PtNiGe₂ (Pmn2₁) was studied in PBEsol (remark: doubtful: it includes the strain energy of another functional's geometry), where its formation energy equals -0.36 eV per atom.

The (11-20) surface plane of zinc germanium dinitride (R3m) (9.7 Å film) was studied in PET-OMat-S+D3(BJ) (machine-learned potential), where its surface energy equals 1.50 J/m².

The (001) surface of anatase HfO2 (I41/amd) (7.9 Å film) was studied in PW91, where its electron affinity equals 2.32 eV. Measurements on HfO2 (phase not stated) find an electron affinity of 2.5 eV.

The (11-20) surface plane of InAlO₃ (R3c) (5.2 Å film) was studied in PBE+D3, where its theoretical smallest direct gap equals 1.670 eV.

Neutral Bi_{Se} (next to 3 Bi and 3 Sb) in BiSb₃Se₃Te₃ (Cm) (30-atom cell) was studied in r2SCAN+D4 (remark: doubtful: the moment doesn't fit the electron count, so bands are partly filled on this k-mesh), where its net spin moment of the cell equals 0.552 μB and its largest spin moment on one atom equals 0.098 μB.

WS3 (P4/ncc) was studied in HSE06@PBE, where its theoretical smallest direct gap equals 1.395 eV.

Co substituting for V in VOCl (Pmmn) (12.5% Co) was studied in vdW-DF-C09, where its density of states within about 0.4 eV of the Fermi level equals 0.755 states/eV per atom, its spin polarisation near the Fermi level equals 73.24 %, its net spin moment of the cell equals 15.38 μB and its largest spin moment on one atom equals 2.290 μB.

Within HSE06@PBE, the (111) surface of Cs2PtI6 (Fm-3m) (19.5 Å film) is found to have a theoretical band gap of 1.43 eV. As measured, bulk Cs2PtI6 (Fm-3m) has an optical gap of 1.3 eV (powder, UV-vis-NIR with integrating sphere).

The (0001) surface plane of Mo₃TlSe₃ (P6₃/m) (11.2 Å film) was studied in WC, where its work function equals 4.59 eV.

Within PBE, CoAl₃ (P4/mmm) is found to have a lattice constant a of 2.756 Å, a lattice constant c of 7.499 Å, a density of 4.077 g/cm³, a mean distance to the nearest neighbour of 2.550 Å and a shortest distance between two atoms of 2.481 Å.

Within LDA, the (100) surface of YRh2Si2 (I4/mmm) (8.0 Å film) (remark: doubtful: it includes the strain energy of another functional's geometry) is found to have a surface energy of 2.37 J/m².

Within PET-OMAD-S+D3(BJ) (machine-learned potential), diantimony trisulfide (R-3m) is found to have a volume of 22.3 Å³ per atom. When Sb2S3 (Pnma) is measured, the volume is 24.30 Å³/atom (diffraction).

KFe₂As₂ (I4/mmm) was studied in LDA, where its density of states within about 0.2 eV of the Fermi level equals 0.885 states/eV per atom, its spin polarisation near the Fermi level equals -66.71 % and its largest spin moment on one atom equals 0.975 μB.

Within PBEsol, platinum (Fm-3m) is found to have a Drude plasma energy (mean over directions) of 8.877 eV and a resistivity times mean free path, ρλ (mean over directions) of 3.453 10⁻¹⁶ Ω m². As measured, it has a plasma energy of 5.1 eV.

Neutral Ge_{Sn} in Ge₂Sn (P-3m1) (24-atom cell) was studied in PBE, where its density of states within about 0.4 eV of the Fermi level equals 0.155 states/eV per atom.

Within HSE06@PBE, neutral Sb_{As} (site 1 of 2) in Mg₆As₂BiSb (C2) (30-atom cell) is found to have a theoretical widest gap near the Fermi level of 1.181 eV and a theoretical gap between filled and empty levels of 1.181 eV.

A neutral Li vacancy (next to 1 Br and 5 Cl) in Li4Cl3Br (Cmmm) (32-atom cell) was studied in PBE (remark: doubtful: the moment doesn't fit the electron count, so bands are partly filled on this k-mesh), where its net spin moment of the cell equals 0.808 μB and its largest spin moment on one atom equals 0.136 μB.

A neutral C interstitial in Ta2NbC3 (P-3m1) (24-atom cell, from the pure elements) was studied in PBEsol, where its formation energy equals 5.42 eV.

Nb_{W} (site 1 of 2) in W₂MoReS₈ (Pmm2) (1 in 4) was studied in GFN1-xTB (tight binding) (remark: doubtful: it relaxed to a cell whose proportions differ from the given one's by over 8%), where its density of states within about 0.4 eV of the Fermi level equals 0.159 states/eV per atom.

ScTlS₂ (P6₃/mmc) was studied in r²SCAN, where its lattice constant a equals 3.790 Å and its lattice constant c equals 14.96 Å. In experiments on it, a = 3.761, c = 14.942 Å (powder).

Within LDA, Sb₄Se₃Te₂S (Pm) is found to have a theoretical band gap of 0.15 eV.

Within r²SCAN, the (010) surface plane of ZrTiSi₂ (Pmn2₁) (13.5 Å film) is found to have a surface energy of 2.54 J/m².

Within PBE+D3, the (11-20) surface plane of Cu₂SeBr (R3m) (3.9 Å film) is found to have a density of states within about 0.2 eV of the Fermi level of 1.013 states/eV per atom.

Within PBE+D3(BJ), the (110) surface plane of chalcopyrite-type CuPN₂ (6.2 Å film) is found to have an ionization energy of 5.57 eV.

Within PBEsol, the (11-20) surface plane of SnGe (P3m1) (6.5 Å film, hydrogen-capped) is found to have a theoretical smallest direct gap of 1.145 eV.

The (010) surface plane of lithium metatitanate (Immm) (5.9 Å film) was studied in MACE-MPA-0 (machine-learned potential), where its surface energy equals 0.84 J/m².

Within PBEsol, a neutral Ta vacancy in ZrTaC2 (R-3m) (28-atom cell, from the pure elements) is found to have a formation energy of 6.88 eV.

MoW₂O₉ (Cmmm) was studied in PBEsol (remark: doubtful: the gap is so narrow that the bands may be inverted), where its hole mass (harmonic mean over directions) equals 1.879 m_e.

Within HSE06@PBE, a (100) slab of aluminum(III) oxide (about 12 Å thick, with In for the outermost Al) is found to have a theoretical band gap of 4.64 eV.

Within PBEsol, the (100) surface of WMo5 (C2/m) (7.7 Å film) is found to have a surface energy of 3.39 J/m².

Within PBEsol+D3(BJ), the (11-20) surface of AuInSeTe (R3m) (9.1 Å film) is found to have an electron affinity of 4.57 eV.

Within rev-vdW-DF2, neutral V_{W} in tungsten(IV) sulfide (P6₃/mmc) (24-atom cell, W-rich) (remark: doubtful: it includes the strain energy of another functional's geometry) is found to have a formation energy of 6.20 eV.